Computed values

When intermetallic BaGaAu$_{4}$ (space group P6/mmm, No. 191) is calculated with PET-OMAD-S (machine-learned potential) (remark: doubtful: the cell and its end members may not have kept one structure), the enthalpy of mixing ΔH$_{mix}$ from the P6/mmm end members BaGa$_{5}$ and BaAu$_{5}$ is -44.88 meV per atom.

We ran AM05 on the (11-20) face of Cs$_{2}$O (cesium oxide) (space group R-3m, No. 166) (thickness t = 6.4 Å) and found that its valence band maximum below the vacuum level is 1.55 eV.

We ran PBE on a (110) film of Sn (about 10 Å thick, with In for the outermost Sn) (remark: doubtful) and found that its average DOS within approximately ±0.2 eV of the Fermi level is 0.433 states/eV per atom.

We ran PBE on the (10-11) face of GeSb$_{2}$Se$_{2}$Te$_{2}$ (space group R-3m, No. 166) (thickness t = 11.0 Å) (remark: doubtful: it includes the strain energy of another functional's geometry) and found that its γ$_{surf}$ is 0.22 J m-2.

We ran PBE+D3(BJ) on a freestanding sheet of BiSb$_{7}$Te$_{12}$ (space group R3m, No. 160) (1-layer-thick film) and found that its electron affinity (EA) is 4.15 eV.

We ran rev-vdW-DF2 on W2Mo2SeSTe6 (space group Cm) and found that its enthalpy of mixing ΔH$_{mix}$ from the Imm2 end members WMoSTe$_{3}$ and WMoSeTe$_{3}$ is 0.187 meV per atom.

When the (11-20) face of ordered CdS$_{0.8}$Se$_{0.2}$ (space group R3m, No. 160) (thickness t = 8.5 Å) is calculated with PET-OMat-S (machine-learned potential), the γ$_{surf}$ is 0.32 J m-2.

We ran PBEsol on intermetallic AgMg$_{3}$ (space group P6$_{3}$/mmc, No. 194) and found that its V/N is 19.5 Å³ per atom.

When the (11-20) facet of BaF6Sn (space group No. 148) (11.4 Å thick film) is calculated with r²SCAN, the valence band maximum below the vacuum level is 9.72 eV.

In the lab, bulk SiC (3C, F-43m) shows a smallest direct gap of 6.0 eV (298 K). When the (110) surface of 3C-SiC (space group F-43m) (15.4 Å film, hydrogen-capped) is calculated with HSE06@PBE, the calculated smallest valence-to-conduction band gap at the same k-point is 2.639 eV.

When a neutral Ti-on-Hf antisite defect in ordered Hf$_{0.5}$Zr$_{0.25}$Ti$_{0.25}$O$_{2}$ (space group P-42m, No. 111) (calculated in a cell of 24 atoms) is calculated with PBE, the average outward displacement of the defect's nearest neighbors is -0.008 Å and the maximum change in position of a host atom is 0.186 Å.

When a freestanding sheet of Bi$_{2}$Te$_{3}$ (bismuth telluride) (space group R-3m, No. 166) (1-layer-thick film) is calculated with LDA, the energy of cleavage is 0.30 J m-2.

We ran PET-OMat-S (machine-learned potential) on a neutral Nb-on-W antisite in NbWSe4 (space group P-6m2) (24-atom cell, from the pure elements) (remark: doubtful: it includes the strain energy of another functional's geometry) and found that its defect formation enthalpy ΔH$_{f}$ is -1.15 eV.

When the (11-20) face of ordered Ga$_{0.5}$Al$_{0.5}$As$_{0.5}$Sb$_{0.5}$ (space group P3m1, No. 156) (thickness t = 4.2 Å) is calculated with PBE, the valence band maximum below the vacuum level is 5.36 eV.

When Li$_{2}$LuBiS$_{4}$ (lithium lutetium bismuth sulfide) (space group C2/m, No. 12) is calculated with PBEsol, the lattice parameter a is 12.46 Å, the lattice parameter b is 3.848 Å, the unit cell dimension c is 6.745 Å, the ρ is 5.492 g/cm³, the average nearest-neighbor distance ⟨d$_{NN}$⟩ is 2.678 Å and the conventional unit-cell parameter β is 100.2 deg.

We ran PBEsol on the (11-20) surface of HfSn (space group R-3m) (6.4 Å film) and found that its average DOS within approximately ±0.2 eV of the Fermi level is 1.215 states/eV per atom.

When a Zn dopant on a Ni site in intermetallic Fe$_{3}$CoNi$_{2}$ (space group Pmmm, No. 47) (substitution level 1/12) is calculated with PBE, the substitutional energy is 0.13 eV.

When ScCuTe$_{2}$ (scandium copper telluride) (space group P3m1, No. 156) is calculated with PBE (remark: without LO-TO splitting), the highest optical phonon frequency at Γ is 218 1/cm.

We ran r²SCAN+D3(BJ) on the (001) surface of diamond-cubic Ge (space group Fd-3m) (17.1 Å film, hydrogen-capped) and found that its electron affinity (EA) is 3.56 eV.

When the (10-10) face of merenskyite (PdTe$_{2}$) (thickness t = 10.5 Å) is calculated with LDA (remark: doubtful), the average DOS within approximately ±0.2 eV of the Fermi level is 0.304 states/eV per atom.

When a neutral Co-on-S antisite defect (4-fold site) in Co$_{9}$S$_{8}$ (cobalt sulfide) (space group I4/mmm, No. 139) (calculated in a cell of 34 atoms) is calculated with RPBE, the average DOS within approximately ±0.4 eV of the Fermi level is 0.537 states/eV per atom, the spin polarisation of the electronic states near the Fermi level is 0.07 %, the net spin magnetization integrated over the cell is 5.44 μ_B and the largest on-site spin moment is 2.027 μ_B.

Experiment gives bulk PbSe0.5Te0.5 (alloy, Fm-3m) a band gap of 0.3 eV (300 K, optical gap). We ran HSE03 on the (11-20) surface of Pb2SeTe (space group R-3m) (4.4 Å film) and found that its calculated band gap is 1.67 eV.

When ordered Mg$_{0.5}$Cd$_{1.5}$Sn$_{0.5}$Si$_{0.5}$O$_{4}$ (space group R3m, No. 160) is calculated with PBE (remark: doubtful: it includes the strain energy of another functional's geometry), the formation enthalpy is -1.67 eV/atom.

We ran rev-vdW-DF2 on a freestanding sheet of ordered W$_{0.5}$Mo$_{0.5}$O$_{3}$ (space group Pmc2$_{1}$, No. 26) (1-layer-thick film) and found that its hole effective mass m$_{h}$* harmonically averaged over directions is 1.206 mₑ.

We ran PBE on PdNiTe$_{4}$ (palladium nickel telluride) (space group C2/m, No. 12) and found that its average DOS within approximately ±0.2 eV of the Fermi level is 0.511 states/eV per atom.

When MoFeGa$_{2}$Ge$_{2}$ (molybdenum iron gallium germanide) (space group P-4m2, No. 115) is calculated with LDA (VWN), the average DOS within approximately ±0.4 eV of the Fermi level is 0.725 states/eV per atom, the spin polarisation of the electronic states near the Fermi level is -25.49 % and the largest on-site spin moment is 1.607 μ_B.

When fcc NiH is calculated with vdW-DF-cx, the average DOS within approximately ±0.4 eV of the Fermi level is 0.560 states/eV per atom.

We ran PBEsol on ordered Ga$_{0.4}$Al$_{0.6}$As$_{0.6}$Sb$_{0.4}$ (space group P1, No. 1) and found that its calculated energy of the lowest unoccupied state relative to the highest occupied state is 0.000 eV.

We ran PBE on a Si dopant on a Ga site in ordered In$_{0.5}$Ga$_{0.5}$As$_{0.5}$Sb$_{0.5}$ (space group R3m, No. 160) (substitution level 1/7) (remark: doubtful: it includes the strain energy of another functional's geometry) and found that its substitutional energy is 1.14 eV.

Experimentally, bulk AgCl (phase not stated) has a band gap of 3.2 eV (50 K). We ran HSE06@PBE on the (10-10) face of AgCl (silver chloride) (space group P6$_{3}$mc, No. 186) (thickness t = 14.6 Å) and found that its calculated band gap is 2.77 eV.

When a neutral O-site vacancy (site 5 of 5) in triclinic CaGe$_{2}$O$_{5}$ (calculated in a cell of 32 atoms) is calculated with r²SCAN, the calculated largest spacing between adjacent energy levels near the Fermi level is 2.990 eV and the calculated energy of the lowest unoccupied state relative to the highest occupied state is 2.990 eV.

We ran PBE0@PBE on a sheet of AlBP2 and found that its electron affinity (EA) is 3.00 eV.